Simulation summary

When yttrium orthoaluminate (R-3c, No. 167) (+1% (0001) biaxial strain, out-of-plane dimension fixed) is calculated with PBEsol, the energy relative to the unstrained cell is 3.086 meV/atom and the mean in-plane stress, positive in tension is 5.251 GPa.
We ran SevenNet-l3i5 (machine-learned potential) on hexagonal Laves phase TaCr2 (at a pressure of 10 GPa) and found that its volume is 13.4 Å³/atom. Experimentally, TaCr2 (P63/mmc) at ambient pressure has a volume of 14.11 Å³/atom (diffraction).
We ran PBEsol+D3(BJ) on a two-dimensional crystal of copper indium telluride and found that its energy of formation is 0.23 eV/atom.
When C54 titanium disilicide is calculated with PBE, the lattice constant a is 4.806 Å, the lattice constant b is 8.268 Å, the lattice constant c is 8.557 Å, the density is 4.065 g/cm³, the mean distance to the nearest neighbour is 2.541 Å and the shortest distance from Ti to its first shell of neighbours is 2.556 Å. In the lab, TiSi2 (Fddd) shows a = 4.8, b = 8.27, c = 8.55 Å (quoted from Rosenkranz and Frommeyer, on the paper's own axes) and a density of 4.12 g/cm³ (C54, calculated from lattice constants, X-ray).
When Pb3Zn2SeTe4 (C2/m, No. 12) (ε_[100] = +1.6%, uniaxial) is calculated with r2SCAN, the lattice constant a is 17.12 Å, the lattice constant b is 4.432 Å, the lattice constant c is 11.21 Å, the density is 6.838 g/cm³, the mean distance to the nearest neighbour is 2.731 Å and the shortest distance from Zn to its first shell of neighbours is 2.565 Å.
When Ag2In2NF (P4mm, No. 99) (at a pressure of 10 GPa) is calculated with LDA, the volume is 14.4 Å³/atom.
We ran LDA on the tantalum niobium vanadium nitride TaNb4VN6 (P-6, No. 174) (ε_[1-100] = -1%, uniaxial) and found that its density of states within about 0.4 eV of the Fermi level is 0.236 states/eV per atom.
We ran rVV10 on CaB6 (Pm-3m) (+1.6% biaxial strain in the (110) plane) and found that its energy relative to the unstrained cell is 4.580 meV/atom and its mean in-plane stress, positive in tension is 4.399 GPa.